| compound | symmetry | system | theory | remark | result | expt. |
|---|---|---|---|---|---|---|
| LiCa3MgB3N6 | R-3m, rhombohedral | - | PBEsol | - | bulk elastic modulus 95 GPa | - |
| CoNi3Si4 | Pm, monoclinic | - | PBEsol | - | N(E) within ~0.4 eV of E_F 0.288 states/eV per atom | - |
| Sn3CSi20 | P3m1, trigonal | - | GFN1-xTB (tight binding) | - | ΔH_mix relative to SnSi5 (P3m1) and CSi5 (P3m1) -31.41 meV atom⁻¹ | - |
| Y2ScInN4 (010) surface | C2/m, monoclinic | film 8.4 angstroms in thickness | PBE | - | ionisation energy 3.13 eV | - |
| MnFeNi | I4mm | - | PBEsol | doubtful | average volume per atom 10.4 Å3/atom | - |
| CoGa3 | P42/mnm | (100) surface, 9.4 Å film | PET-OMat-S (machine-learned potential) | - | surface energy 1.40 J/m² | - |
| Mo3ReS8 | Imm2, orthorhombic | Sb substituting for S (site 2 of 4), doped with 6.25% antimony | GFN1-xTB (tight binding) | doubtful: it relaxed to a cell whose proportions differ from the given one's by over 8% | N(E) within ~0.4 eV of E_F 0.179 states/eV per atom | - |
| NiAs-type AuSn | - | Ge substituting for Sn, substituted fraction x = 1/16 | LAK | doubtful | N(E) within ~0.4 eV of E_F 0.282 states/eV per atom | - |
| Si3GeO8 | C2 | - | PET-OMat-S (machine-learned potential) | - | average volume per atom 15.3 Å3/atom | - |
| InTeI | P21/c, monoclinic | two-dimensional crystal, 2L | r²SCAN+rVV10 | - | computed bandgap 1.53 eV | - |
| B1 MgO | - | neutral He at an interstitial site, 32-atom supercell, O-rich conditions | SevenNet-0 (machine-learned potential) | doubtful: it includes the strain energy of another functional's geometry | energy of formation 0.94 eV | - |
| In4AlP5 (11-20) surface | R3m, rhombohedral | film 6.2 angstroms in thickness | PBEsol | - | ionisation energy 5.36 eV | - |
| Ni8Ag2Cu2Sn3Sb | I4/mmm, tetragonal | - | PBE | - | N(E) within ~0.4 eV of E_F 0.541 states/eV per atom | - |
| ScYSi2O7 | C2, monoclinic | neutral Li at an interstitial site, 33-atom supercell | r2SCAN | - | total spin moment m_s of the cell 1 μB; largest single-site spin moment (m_max) 0.357 μB | - |
| MgZnSe2 | R-3m, rhombohedral | - | r2SCAN | - | cell parameter a 3.819 Å; unit-cell parameter c 18.69 Å; density 5.227 g/cc; average nearest-neighbor distance 2.684 Å; minimum atomic pair distance r_min 2.669 Å | - |
| rock-salt NaCl | Fm-3m | (110) surface, 5.9 Å film | LDA | - | computed bandgap 3.93 eV | bulk NaCl (Fm-3m): band gap 8.97 eV |
| Zn3CdGe2Si2O12 | P1, triclinic | - | r2SCAN | - | density 6.430 g/cc; average nearest-neighbor distance 1.860 Å; cell parameter a 4.975 Å; lattice constant b 5.045 Å; unit-cell parameter c 7.223 Å; mean bond length at the Zn site for 4-fold coordination 2.074 Å | - |
| CaFCl (11-20) surface | P63/mmc, hexagonal | film 3.9 angstroms in thickness | PBE+D3(BJ) | doubtful: it includes the strain energy of another functional's geometry | surface energy 0.55 J/m² | - |
| CaSc2CO2 | I4/mmm, tetragonal | neutral O vacancy, 30-atom supercell | PBE | - | mean outward relaxation of the nearest neighbours around the defect 0.037 Å; maximum host-atom displacement 0.055 Å | - |
| GeBi2S2Te2 (10-11) surface | R-3m, rhombohedral | film 3.5 angstroms in thickness | LDA | - | surface energy 0.47 J/m² | - |
| Ta2W3 | Fmmm, orthorhombic | - | EAM (force field) | - | average volume per atom 16.6 Å3/atom | - |
| LaIrSi3 (100) surface | I4mm, tetragonal | film 8.5 angstroms in thickness | BLYP | - | work function 3.70 eV | - |
| AlGa3Te2SeS | - | two-dimensional crystal | PBEsol | - | formation energy per atom -0.44 eV/atom | - |
| Rh2O3 | R-3c | neutral Rh vacancy, 40-atom cell | PBE | - | mean outward relaxation of the nearest neighbours around the defect 0.091 Å; maximum host-atom displacement 0.186 Å | - |
| vacancy-ordered double perovskite Cs2PtBr6 | Fm-3m | (110) surface, 11.7 Å film | r2SCAN | - | surface energy 0.13 J/m² | - |
| Pt2CdIn3Zn2 | I4mm, tetragonal | - | PET-MAD-S 1.6 (machine-learned potential) | - | formation energy per atom -0.21 eV/atom | - |
| Sn4S5TeSe2 | Cm, monoclinic | - | HSE06 | - | computed bandgap 0.72 eV | - |
| TiNiSi4 (11-20) surface | R-3m, rhombohedral | film 9.1 angstroms in thickness | PBEsol | - | work function 4.68 eV | - |
| Ag12In2GaSn | I4/mmm | - | MACE-MPA-0 (machine-learned potential) | - | average volume per atom 18.8 Å3/atom | - |
| Pd3Ga | Pm-3m, cubic | - | WC | - | computed bandgap 0.00 eV | - |
| hexagonal Y2O3 | P-3m1, trigonal | - | BLYP | - | average volume per atom 14.3 Å3/atom | Y2O3 (Ia-3): volume 14.90 Å³/atom (295 K, diffraction) |
| bcc W (110) surface | - | film 8.9 angstroms in thickness | LDA+SOC | doubtful: it includes the strain energy of another functional's geometry | surface energy 3.68 J/m² | W (Im-3m): mean surface energy 2.9 J/m² (crystal-vapour) |